Computed values

PET-MAD-S 1.6 (machine-learned potential) gives HfZr3O8 in Amm2 (-3% uniaxial strain along [001]) a mean atomic volume of 11.0 Å³ per atom.
SevenNet-l3i5 (machine-learned potential) gives ScInSi2O7 in C2 (+2% biaxial strain in the (010) plane) a mean atomic volume of 12.4 Å³ per atom.
revPBE predicts that InTe in Fm-3m (+1% (001) biaxial strain) has a density of electronic states g(E) within roughly 0.2 eV on either side of the Fermi level of 0.443 states/eV per atom.
MACE-MPA-0 (machine-learned potential) gives TiSi in Cmmm ([001] axis strained uniaxially by -1.2%) a strain-induced change in total energy of 0.822 meV/atom and a σ_uniaxial (tensile > 0) of -1.514 GPa.
GGA-PBEsol predicts that InScO3 in R32 ([1-100] axis strained uniaxially by -0.5%) has a mean lateral strain ε_lat of 0.178 %.
LDA+U predicts that FeOCl in P2/c (-1.5% uniaxial strain along [100]) has a magnetization M of 0.00 μB/atom.
GGA-PBE predicts that AgCoV in Imm2 (remark: doubtful) has a density of electronic states g(E) within roughly 0.2 eV on either side of the Fermi level of 1.021 states/eV per atom and an average Fermi velocity of 1.786 10⁵ m/s.
PBE+D4 gives ordered Ga0.5Al0.5As0.25P0.75 in Fmm2 ([010] axis strained uniaxially by +1%) a hole eff. mass (directional harmonic avg.) of 0.254 m₀, a strain-induced change in total energy of 0.770 meV/atom and a σ_uniaxial (tensile > 0) of 1.238 GPa.
PET-MAD-S 1.6 (machine-learned potential) gives BiAlCo2 in P21 ([010] axis strained uniaxially by -1%) a mean atomic volume of 14.7 Å³ per atom.
GGA-PBE predicts that CoSi in Fm-3m has a density of electronic states g(E) within roughly 0.2 eV on either side of the Fermi level of 0.772 states/eV per atom and a total energy with respect to the P213 structure of 703.7 meV/atom.
r²SCAN predicts that PbTe in Fm-3m (on the lattice of SnTe) has a theoretical band gap Eg of 0.92 eV. Experimentally, unstrained PbTe (Fm-3m) has a band gap of 0.29 eV (bulk).
GGA-PBEsol gives MgSnZn2O4 in Pm an electron effective mass of 0.40 m₀.
r²SCAN gives CoRu2Mn in Imm2 (remark: doubtful: it includes the strain energy of another functional's geometry) an E_form of 0.09 eV atom⁻¹.
r²SCAN gives RuCoNiSi6 in Imm2 (remark: doubtful: it includes the strain energy of another functional's geometry) an E_form of -0.38 eV atom⁻¹.
GGA-PBEsol gives HfTiO4 in C2 (-2% biaxial strain in the (001) plane) a mean atomic volume of 12.4 Å³ per atom.
GGA-PBEsol gives InGaPBi in Cm a mean bond length between the Bi site and its 4 nearest neighbours of 2.791 angstrom.
PBE+D3(BJ) predicts that rock-salt NaF in Fm-3m has a mean atomic volume of 12.4 Å³ per atom. Experiment gives it a volume of 12.44 Å³/atom (303 K, diffraction).
MACE-MPA-0 (machine-learned potential) predicts that GaCuOSe in R3m has a minimum optical phonon frequency ω_min at the Γ point (imaginary modes negative) of -58.88 cm⁻¹.
DFT-LDA predicts that ordered In0.5Ga0.5As in Cm has an E_form of -0.24 eV atom⁻¹.
r²SCAN predicts that ordered Cs1.5Rb0.5LiInI6 in R3m has a hole eff. mass (directional harmonic avg.) of 0.963 m₀.
GGA-PBEsol predicts that AlCuTi2 in Pmmm has a density of electronic states g(E) within roughly 0.2 eV on either side of the Fermi level of 0.924 states/eV per atom and an average Fermi velocity of 3.372 10⁵ m/s.
GGA-PBE predicts that Zn2CdS3 in P3m1 (-2.4% (0001) biaxial strain) has an out-of-plane strain normal to (0001) of 1.601 %.
MACE-MPA-0 (machine-learned potential) predicts that MgSc2C2 in P-6m2 (remark: without LO-TO splitting) has a highest-frequency Γ mode without LO–TO splitting of 565 cm⁻¹.
GGA-PBEsol predicts that PdPt3Mo2 in Pmm2 (+1% (001) biaxial strain) has a mean atomic volume of 15.0 Å³ per atom.
GGA-PBEsol gives BaPb2As2O8 in P1 (+2% biaxial strain in the (010) plane) an electron effective mass of 0.48 m₀.
GGA-PBE predicts that PtSeTe in P3m1 (+2.4% strain along [11-20], no Poisson relaxation) has a theoretical band gap Eg of 0.00 eV.
Buckingham (force field) gives TiO2-II (-1.5% (001) biaxial strain) a strain-induced change in total energy of 5.919 meV/atom and a mean in-plane normal stress in the tension-positive convention of -6.477 GPa.
PBE+D3(BJ) predicts that monoclinic InSe (+2.25% strain along [010], no Poisson relaxation) has a minimum optical phonon frequency ω_min at the Γ point (imaginary modes negative) of 52.30 cm⁻¹.
GGA-PBEsol gives B2 RhAl in Pm-3m a stiffness matrix element C44 of 120.3 GPa, a ν_VRH of 0.297, an aggregate compressional wave velocity VP of 6.497 km/s, an isotropic aggregate VS of 3.490 km/s and an elastic Debye temperature θD of 491.8 K.
GGA-PBEsol predicts that Al8C3Sn3 in C2/m has a mean atomic volume of 17.3 Å³ per atom.
GGA-PBE gives defect chalcopyrite In2CdTe4 ([001] axis strained uniaxially by -0.8%) an electron effective mass of 0.09 m₀. Experimentally, unstrained In2CdTe4 (I-4) has an electron mass of 0.15 m_e (approximate, thermoelectric power).
HSE gives chalcopyrite SnCdP2 a theoretical minimum direct band gap of 1.164 eV. In experiments on it, the band gap is 1.17 eV (chalcopyrite, 298 K, direct).